First-principles data

Ca3CTe in Pm-3m, -1.5% uniaxial strain along [001]; RPBE (remark: without LO-TO splitting); ω_max(Γ) 352 cm-1
Cd2STe in P3m1, trigonal, +4.5% biaxial strain in the (0001) plane; MACE-MPA-0 (machine-learned potential) (remark: without LO-TO splitting); ω_max(Γ) 223 cm-1
indium vanadate in I4_1/amd, tetragonal; DFT-PBEsol (remark: without LO-TO splitting); ω_max(Γ) 908 cm-1; vs lab value: InVO4 (Cmcm): highest zone-centre phonon = 918 cm⁻¹ (Raman)
TaNb3As2Sb2 in Pmm2; DFT-r2SCAN (remark: without LO-TO splitting); ω_max(Γ) 252 cm-1
BaSrAsI in R3m, rhombohedral; DFT-PBE (remark: without LO-TO splitting); ω_max(Γ) 145 cm-1
α-LiAlO2 in R-3m, -0.5% biaxial strain in the (11-20) plane; DFT (LDA) (remark: without LO-TO splitting); ω_max(Γ) 730 cm-1
Cu2CoMnO4 in I-4m2, tetragonal; PET-OMat-S (machine-learned potential) (remark: doubtful: it relaxed to a cell whose proportions differ from the given one's by over 8%; without LO-TO splitting); ω_max(Γ) 521 cm-1
manganese tetraphosphide in I4/mmm, tetragonal, started as I4/mmm; PET-OMat-S (machine-learned potential) (remark: not the ground state; without LO-TO splitting); ω_max(Γ) 450 cm-1
gallium nitride, +2% uniaxial strain along [0001], other dimensions held; DFT-PBEsol (remark: without LO-TO splitting); ω_max(Γ) 652 cm-1; vs lab value: unstrained GaN (P63mc): highest zone-centre phonon = 692 cm⁻¹ (300 K, inelastic x-ray scattering)
B3P2As in I-4m2, tetragonal, -0.5% uniaxial strain along [100]; DFT-r2SCAN (remark: without LO-TO splitting); ω_max(Γ) 796 cm-1
C, sheet, +3.2% biaxial strain in its plane; GFN1-xTB (tight binding) (remark: without LO-TO splitting); ω_max(Γ) 1311 cm-1
InGa3TeSe3 in P3m1, trigonal; PBE+D3(BJ) (remark: without LO-TO splitting); ω_max(Γ) 289 cm-1
2H-WSSe in P63mc, +2% biaxial strain in the (0001) plane; GFN1-xTB (tight binding) (remark: doubtful: it relaxed to a cell whose proportions differ from the given one's by over 8%; without LO-TO splitting); ω_max(Γ) 410 cm-1; vs lab value: WSSe (P3m1): highest zone-centre phonon = 422 cm⁻¹ (film, 1 layer, 10 K, Raman)
YCoGa5 in P4/mmm, tetragonal, at 6 GPa; DFT-PBEsol (remark: without LO-TO splitting); ω_max(Γ) 303 cm-1
SrSn3Te4 in Pm-3m, cubic; SevenNet-0 (machine-learned potential) (remark: without LO-TO splitting); ω_max(Γ) 121 cm-1
wurtzite magnesium telluride, +4.5% biaxial strain in the (10-10) plane; DFT-PBEsol (remark: without LO-TO splitting); ω_max(Γ) 251 cm-1